crystal	symmetry	functional	K_0 [GPa]	expt.
K2PbSnH6	P4/mmm	PET-MAD-S 1.6 (machine-learned potential)	26	-
cubic SZO	Pm3̄m	SevenNet-0 (machine-learned potential)	158	SrZrO3 (Pnma): bulk modulus 157 GPa (powder, quoted from McKnight et al. and Knight and Bull)